rubidium chromium bromide Rb2CrBr4 in No. 14 / r²SCAN+rVV10 / calculated least direct gap: 1.65 eV
sodium beryllium phosphide Na2Be5P4 in No. 115 / PBE / net moment: 0.00 μB/atom
chromium hafnium fluoride CrHfF6 in No. 2 / r²SCAN+U / volume: 15.7 Å³/atom
cesium potassium arsenide Cs2KAs in No. 194 / HSE06 / calculated band gap: 0.67 eV
intermetallic Gd3Pd4 in No. 148 / r²SCAN / energy of formation: -0.86 eV/atom; vs expt.: formation enthalpy -619.5 kJ/mol (powder, direct synthesis calorimetry)
NaYF4 in P1 / r²SCAN / volume: 12.0 Å³/atom
CrYTeO6 in No. 163 / a test of r²SCAN+U's magnetic order (no splitting calculated) / mean altermagnetic splitting in HSE06: 0.000 eV
monoclinic manganese metavanadate / r²SCAN (remark: the magnetic order is undecided) / largest atomic moment: 3.94 μB / magnetisation: 0.00 T / lead of parallel spins over the best other order: -1 meV per magnetic atom
Fe(OH)2 in P-3m1 / r²SCAN+rVV10 / density: 3.69 g/cm³ / energy above competing phases: 85 meV/atom / cohesive energy: 4.20 eV/atom; vs expt.: density 3.4 g/cm³ (C6 type), cohesive energy 1918.9 kJ/mol, or 3.9776 eV per atom (298 K)
MgH(BH4) in P3m1 / r²SCANh / net moment: 0.00 μB/atom
iron ruthenium oxide FeRuO4 in No. 14 / r²SCAN / volume: 10.3 Å³/atom
K2CrCl4 in Cmce / PBE / energy of formation: -1.58 eV/atom; vs expt.: K2CrCl4 (phase not stated): formation enthalpy -303.6 kcal/mol, or -1.881 eV/atom